{"formula": "ZnCo", "sg": "P4/mmm", "xc": "PBEsol", "remark": "doubtful", "net spin moment [μB/atom]": 0.56}
{"formula": "Au2Cu2Ni5", "sg": "Immm", "case": "+2% equibiaxial strain in (001)", "xc": "PBEsol", "net spin moment [μB/atom]": 0.20}
{"formula": "AlFe2Mn", "sg": "F-43m", "xc": "LDA", "remark": "not the ground state; doubtful: the run may have ended in a false, metastable or unconverged electronic or spin state", "net spin moment [μB/atom]": 0.54, "experimental value": "AlFe2Mn (Fm-3m): saturation moment per atom 0.395 μB (magnetization)"}
{"formula": "VTiO4", "sg": "Pmc21", "xc": "PBEsol", "net spin moment [μB/atom]": 0.17}
{"formula": "Mn4MgSeTe4", "sg": "R3m", "xc": "HLE17", "net spin moment [μB/atom]": 2.00}
{"formula": "RhMn3", "sg": "P-4m2", "case": "+5.4% shear, axes [001] and [110]", "xc": "r²SCAN", "net spin moment [μB/atom]": 0.00}
{"formula": "Au3AgPt2Cr2", "sg": "Fmmm", "xc": "r²SCAN", "net spin moment [μB/atom]": 1.05}
{"formula": "Mg3CuO4", "sg": "R-3m", "case": "same cell size and shape as CdMg3O4", "xc": "MS-PBEl", "net spin moment [μB/atom]": 0.12}